First-principles data

| compound | symmetry | functional | result | lab value |
|---|---|---|---|---|
| AuCu3-type ThSn₃ | Pm-3m | r²SCAN | lattice constant a 4.743 Å; volumetric mass density 9.156 g cm⁻³; average distance from each atom to its closest neighbor 3.354 Å; smallest first-neighbour distance of thorium 3.354 Å; maximum first-shell bond length around thorium 3.354 Å | a = 4.719 Å (L1_2), density = 9.3 g/cm³ (L12, 298 K, X-ray powder diffraction) |
| CaCu3Mn4O12 | Im-3 | PBE+U | lattice constant a 7.399 Å | a = 7.241 Å (diffraction) |